{"formula": "K2AgSbCl6", "sg": "Fm-3m", "case": "at 1 GPa", "xc": "PET-OMat-S (machine-learned potential)", "volume [Å³/atom]": 29.5}
{"formula": "NaO", "sg": "P-62m", "xc": "PBE", "volume [Å³/atom]": 12.8, "experiment": "volume 12.48 Å³/atom (diffraction)"}
{"formula": "tetragonal TaSbO5", "sg": "I4mm, no. 107", "case": "at 7.5 GPa", "xc": "PET-OMat-S (machine-learned potential)", "volume [Å³/atom]": 17.7}
{"formula": "BaSrHf2O6", "sg": "P4/mmm", "case": "-0.8% biaxial strain in the (001) plane", "xc": "PET-MAD-S 1.6 (machine-learned potential)", "volume [Å³/atom]": 14.1}
{"formula": "K2SnBr6", "sg": "P4/mnc", "xc": "PBE", "volume [Å³/atom]": 35.5}
{"formula": "hexagonal WSSe", "sg": "P-6m2, no. 187", "case": "+2% biaxial strain in the (0001) plane", "xc": "SevenNet-l3i5+D3(BJ) (machine-learned potential)", "volume [Å³/atom]": 19.0}
{"formula": "tetragonal MnFePt6", "sg": "P4/mmm, no. 123", "xc": "PBEsol", "volume [Å³/atom]": 14.5}
{"formula": "Au3Cu5Sb8", "sg": "P-3m1", "xc": "vdW-DF-cx", "volume [Å³/atom]": 21.2}
{"formula": "HfNb2MoN4", "sg": "P2/m", "case": "+3% biaxial strain in the (001) plane", "xc": "MACE-MPA-0 (machine-learned potential)", "volume [Å³/atom]": 11.4}
{"formula": "rhombohedral Ti2Ni2AlSb", "sg": "R3m, no. 160", "case": "-0.8% biaxial strain in the (0001) plane", "xc": "PBEsol", "volume [Å³/atom]": 15.8}
{"formula": "orthorhombic Al2AsSb", "sg": "Pmn2_1, no. 31", "case": "-3% uniaxial strain along [010]", "xc": "PBEsol", "volume [Å³/atom]": 25.6}
{"formula": "rhombohedral LaAlO3", "sg": "R-3c", "case": "+0.8% uniaxial strain along [1-100]", "xc": "MACE-MPA-0 (machine-learned potential)", "volume [Å³/atom]": 11.2, "experiment": "unstrained LaAlO3 (R-3c): volume 11.05 Å³/atom (diffraction)"}
{"formula": "orthorhombic tin(II) sulfide (SnS)", "sg": "Pnma, no. 62", "xc": "PBE", "volume [Å³/atom]": 25.6, "experiment": "volume 24.31 Å³/atom (diffraction)"}
{"formula": "sinoite (disilicon dinitride oxide)", "case": "+1% biaxial strain in the (001) plane", "xc": "MACE-MPA-0 (machine-learned potential)", "volume [Å³/atom]": 12.4, "experiment": "unstrained Si2N2O (Cmc21): volume 11.82 Å³/atom (diffraction)"}
{"formula": "trigonal SrMg2As2", "sg": "P-3m1, no. 164", "xc": "MACE-MPA-0 (machine-learned potential)", "volume [Å³/atom]": 25.4}
{"formula": "rhombohedral GeBiSbTe4", "sg": "R3m, no. 160", "case": "-1% biaxial strain in the (0001) plane", "xc": "LDA", "volume [Å³/atom]": 30.1}
{"formula": "orthorhombic Ga2Al2SbPAs2", "sg": "Aem2, no. 39", "case": "-4.5% biaxial strain in the (010) plane", "xc": "WC", "volume [Å³/atom]": 22.3}
{"formula": "trigonal Sn4C3Ge", "sg": "P3m1, no. 156", "xc": "rVV10", "volume [Å³/atom]": 19.7}
{"formula": "monoclinic SnGe3Se4", "sg": "Pm, no. 6", "case": "+0.75% uniaxial strain along [010]", "xc": "LDA", "volume [Å³/atom]": 22.4}
{"formula": "rock-salt silver(I) chloride", "sg": "Fm-3m, no. 225", "case": "-1% biaxial strain in the (001) plane", "xc": "r2SCAN+D3(BJ)", "volume [Å³/atom]": 20.6, "experiment": "unstrained AgCl (Fm-3m): volume 21.33 Å³/atom (diffraction)"}
{"formula": "rhombohedral PtCoO2", "sg": "R-3m, no. 166", "case": "-3% uniaxial strain along [11-20]", "xc": "PBEsol", "volume [Å³/atom]": 9.9}
{"formula": "tetragonal HZO (HfZrO4)", "sg": "I4_1/a, no. 88", "case": "+1% biaxial strain in the (001) plane", "xc": "r2SCAN", "volume [Å³/atom]": 11.3}
{"formula": "NiAs-type iron monotelluride", "case": "started as Pnma", "xc": "SevenNet-0 (machine-learned potential)", "volume [Å³/atom]": 18.3, "experiment": "volume 17.67 Å³/atom (diffraction)"}
{"formula": "CuAu-I GaAlAs2", "xc": "PET-OMAD-S (machine-learned potential)", "volume [Å³/atom]": 22.8}
{"formula": "monoclinic Cd2As3I", "sg": "C2/c, no. 15", "case": "+1.5% biaxial strain in the (001) plane", "xc": "PBEsol", "volume [Å³/atom]": 26.7, "experiment": "unstrained Cd2As3I (C2/c): volume 26.35 Å³/atom (diffraction)"}
{"formula": "hexagonal diplatinum silicide", "case": "at 5 GPa", "xc": "PET-MAD-S 1.6 (machine-learned potential)", "volume [Å³/atom]": 14.3, "experiment": "Pt2Si (I4/mmm) at ambient pressure: volume 15.49 Å³/atom (diffraction)"}
{"formula": "orthorhombic aluminium niobate (AlNbO4)", "sg": "Cmmm, no. 65", "case": "+2.4% biaxial strain in the (010) plane", "xc": "MACE-MPA-0 (machine-learned potential)", "volume [Å³/atom]": 11.0}
{"formula": "trigonal BaCaSb4O12", "sg": "P-31m, no. 162", "case": "+1.6% biaxial strain in the (0001) plane", "xc": "PBEsol", "volume [Å³/atom]": 14.9}
{"formula": "GdNi9Ge2", "sg": "I41/amd", "xc": "PBE+U", "volume [Å³/atom]": 12.8}
{"formula": "CsCl-type ThBi", "xc": "r2SCAN", "volume [Å³/atom]": 30.6}
{"formula": "hexagonal silicon dioxide (SiO2)", "sg": "P6_222, no. 180", "case": "+2% biaxial strain in the (10-10) plane", "xc": "non-SCC DFTB (tight binding)", "volume [Å³/atom]": 13.2, "experiment": "unstrained SiO2 (P6222): volume 13.23 Å³/atom (diffraction)"}
{"formula": "rhombohedral GeSi3", "sg": "R3m, no. 160", "xc": "GFN1-xTB (tight binding)", "volume [Å³/atom]": 22.5}